According to r²SCAN, Pd3Zn (Pm-3m) has a lowest optical phonon at the zone centre (negative if imaginary) of 133.0 cm⁻¹.
At the PET-OMAD-S (machine-learned potential) level, orthorhombic CsTlCu2Cl4 (I222, orthorhombic) shows a volume of 29 Å³/atom.
At the MN15-L level, cubic K2SrOsO6 (Fm-3m, cubic) shows a computed smallest direct gap of 1.208 eV.
At the PET-OMAD-S (machine-learned potential) level, rhombohedral MgZrO3 (R3c, rhombohedral) shows a mean lattice thermal conductivity at 300 K of 10.24 W/(m K), a lattice thermal conductivity across the c axis at 300 K of 10.05 W/(m K), a lattice thermal conductivity along the c axis at 300 K of 10.61 W/(m K) and a mean lattice thermal conductivity at 300 K with a single isotope of each element of 10.38 W/(m K).
At the PET-OMAD-S (machine-learned potential) level, rhombohedral Sc2InAl2N5 (R-3m, rhombohedral) (pressure: 8 GPa) shows a mean lattice thermal conductivity at 300 K of 16.16 W/(m K), a lattice thermal conductivity across the c axis at 300 K of 18.51 W/(m K), a lattice thermal conductivity along the c axis at 300 K of 11.47 W/(m K) and a mean lattice thermal conductivity at 300 K with a single isotope of each element of 16.18 W/(m K).
At the MACE-MPA-0 (machine-learned potential) level, tetragonal BeZnSnPbAs4 (I-4, tetragonal) shows a shear modulus (Hill average) of 25.02 GPa, a Young's modulus (Hill average) of 65.81 GPa, an elastic constant C11 of 80.45 GPa, an elastic constant C12 of 47.08 GPa, an elastic constant C13 of 48.63 GPa and an elastic constant C33 of 84.90 GPa.
According to PBEsol, tetragonal Ni4MgIn5Sn2 (P-42m, tetragonal) has a longitudinal speed of sound in a polycrystal of 4.300 km/s, a transverse speed of sound in a polycrystal of 2.248 km/s and an elastic Debye temperature of 280.0 K.
According to BEEF-vdW, tetragonal Nb3W2Al (P4/mmm, tetragonal) (in the V3W2Al lattice) has a density of states within about 0.2 eV of the Fermi level of 0.569 states/eV per atom.
According to SOGGA, Cs2K2ZnP2 (R-3m) has a computed smallest direct gap of 1.330 eV.
According to LDA, monoclinic Li2CdSiSe2STe (Cm, monoclinic) (remark: doubtful: it includes the strain energy of another functional's geometry) has an energy of mixing from Li2CdSiSe3Te and Li2CdSiS3Te in the Cm structure of -3.921 meV/atom.
At the PBEsol level, tetragonal Ca4AsSeSCl (I-4m2, tetragonal) (uniaxially strained by +1% along [100], zero transverse strain) shows a computed smallest direct gap of 1.282 eV.
According to PBEsol, hexagonal Pd2CuZn6 (P-62m, hexagonal) has a volume of 14 Å³/atom.
According to rVV10, hexagonal NbPtMo2S8 (P-6m2, hexagonal) has a formation energy of -0.7 eV/atom.
According to SevenNet-0 (machine-learned potential), tetragonal Tl2CdZnF6 (P4/mmm, tetragonal) ((001) plane strained biaxially by +1.2%) has a volume of 17 Å³/atom.
When Ru2Si3 (P-4c2) is measured, the volume is 13.47 Å³/atom (diffraction). According to SevenNet-l3i5 (machine-learned potential), Ru2Si3 (I4/mmm) has a volume of 13 Å³/atom.
According to HSE06, orthorhombic HfTa2NbC4 (Pmm2, orthorhombic) (remark: doubtful: it includes the strain energy of another functional's geometry) has a formation energy of -0.8 eV/atom.
At the G0W0+BSE level, tetragonal SnGeO4 (I-4m2, tetragonal) (under biaxial strain of -2.4% in the (001) plane, other dimensions fixed) shows a refractive index at 589 nm with excitons of 1.883.
At the r2SCAN+rVV10 level, trigonal Zr3S2Se4 (P-3m1, trigonal) shows a volume of 25 Å³/atom.
At the AM05 level, tetragonal Na2TlNbO4 (I-42m, tetragonal) ((001) plane strained biaxially by -3%) shows a volume of 17 Å³/atom.
According to HSE06, Sr2SnO2SeS (Cm) (+1% biaxial strain in the (100) plane, other dimensions held) has a computed band gap of 3.0 eV.
At the r²SCAN level, tetragonal Cu2ZnSnS4 (P-42m, tetragonal) ((001) plane strained biaxially by -2.4%) shows a computed smallest direct gap of 0.329 eV.
At the HSEsol+SOC level, tetragonal ScPtPd2 (P4/mmm, tetragonal) shows a computed band gap of 0.0 eV.
According to OFR2, tetragonal MgCoNi2C (P4/mmm, tetragonal) has a density of states within about 0.2 eV of the Fermi level of 0.672 states/eV per atom.
At the HSE06 level, monoclinic Ga3BNAs3 (Cm, monoclinic) shows a formation energy of -0.1 eV/atom.
According to r²SCAN, antiperovskite La3InO (pressure: 0.5 GPa) has a volume of 26 Å³/atom.
At the EAM (force field) level, rhombohedral Ta5W2 (R-3m, rhombohedral) shows a lowest optical phonon at the zone centre (negative if imaginary) of 98.20 cm⁻¹.
At the r²SCAN level, Ga2Al2PAs3 (Fmm2) shows a volume of 22 Å³/atom.
At the LDA level, B3P2N (Cmcm) shows a shear modulus (Hill average) of 60.29 GPa, a Young's modulus (Hill average) of 148.5 GPa, a highest zone-centre vibration of the computed cell of 1244 cm⁻¹ and a Poisson's ratio (Hill average) of 0.232.
In experiments on unstrained Be3N2 (Ia-3), the volume is 6.75 Å³/atom (diffraction). According to HSE06, hexagonal Be3N2 ((0001) plane strained biaxially by +1.2%) has a volume of 7 Å³/atom.
According to HSE06, triclinic Hf2Zr4Ga3O3 (P1, triclinic) has a volume of 16 Å³/atom.
According to r²SCAN, rhombohedral InScAl3N5 (R3m, rhombohedral) (uniaxial [0001] strain of -2.4%) has a lattice constant a of 3.260 Å, a lattice constant c of 39.25 Å, a density of 4.285 g/cm³, a mean distance to the nearest neighbour of 1.925 Å, a shortest distance from Sc to its first shell of neighbours of 2.022 Å and a longest distance from Sc to its first shell of neighbours of 2.102 Å.
According to PBEsol, tetragonal Hf4CN3 (P4/mmm, tetragonal) has a bulk modulus of 275 GPa.